When hexagonal MoN (P63/mmc) is calculated with HSE12s, the V/N is 10 A^3/atom. When MoN (P63mc) is measured, the volume is 10.01 Å³/atom (diffraction).